First-principles data

* ZrSSe, freestanding sheet: PBEsol heat of formation -1.45 eV atom⁻¹
* ZrVSe2Te2, freestanding sheet: WC magnetic moment per atom 0.22 μ_B/atom
* rhombohedral VMo2N3 (space group R32, no. 155): PBE volume 9.7 A^3/atom
* tetragonal Sr2Pb2ZrSnTi2O12 (space group I4mm, no. 107), -1% biaxial strain in the (110) plane: PBEsol volume 12.8 A^3/atom
* Hf2Ti2S4TeSe3, sheet, +0.75% uniaxial strain along a shortest lattice vector: revPBE (remark: doubtful) VBM depth below vacuum 5.35 eV
* WP (space group Fm-3m), at 10 GPa: WC DOS within ~0.2 eV of E_F 1.004 states/eV per atom
* tetragonal Ru4Pt2NiAl7 (space group P4mm, no. 99), +2.4% uniaxial strain along [110]: MACE-MPA-0 (machine-learned potential) total energy per atom referenced to zero strain 6.027 meV/atom, axial stress under uniaxial loading (tensile positive) 5.865 GPa
* LaCu2 (space group P6/mmm): RPBE volume 21.6 A^3/atom [lab value: volume = 20.76 Å³/atom (diffraction)]
* tetragonal ordered HfSn0.5Si0.5O4 (space group I-4m2, no. 119), +2% biaxial strain in the (100) plane: SevenNet-l3i5 (machine-learned potential) total energy per atom referenced to zero strain 11.69 meV/atom, average of the two in-plane principal stresses (tension taken as positive) 6.786 GPa
* monoclinic ordered SnS1.75Se0.25 (space group Cm, no. 8), -1% uniaxial strain along [001]: PBE+D3(BJ) cell length a 13.32 Å, cell parameter along the b axis 3.699 Å, c 12.64 Å, density ρ 4.717 g/cc, average nearest-neighbor distance 2.581 Å, shortest Se–X distance (X in the first shell) 2.686 Å
* orthorhombic ordered Sn0.25Si0.75C (space group Amm2, no. 38), +3% uniaxial strain along [001]: PET-OMat-S (machine-learned potential) total energy per atom referenced to zero strain 8.683 meV/atom, axial stress under uniaxial loading (tensile positive) 7.968 GPa
* orthorhombic platinum digermanide (PtGe2) (space group Pnnm, no. 58), +2% biaxial strain in the (001) plane, other dimensions held: r2SCAN DOS within ~0.2 eV of E_F 0.360 states/eV per atom, total energy per atom referenced to zero strain 14.62 meV/atom, average of the two in-plane principal stresses (tension taken as positive) 6.480 GPa
* scheelite-type strontium molybdate (space group I41/a, no. 88): HSEsol calculated direct gap E_g,dir 5.142 eV
* orthorhombic MnTlF5 (space group Pnma, no. 62): PBE+U volume 16.3 A^3/atom
* hexagonal Sn3Hf3P5N3 (space group P-6, no. 174): MACE-MPA-0 (machine-learned potential) (remark: without LO-TO splitting) highest Γ-point phonon frequency 569 cm^-1
* orthorhombic Ga2AlAs2Sb (space group Imm2, no. 44), -1.5% uniaxial strain along [100]: PET-OMAD-S (machine-learned potential) softest optical mode frequency at q = 0 (negative if unstable) 62.67 cm^-1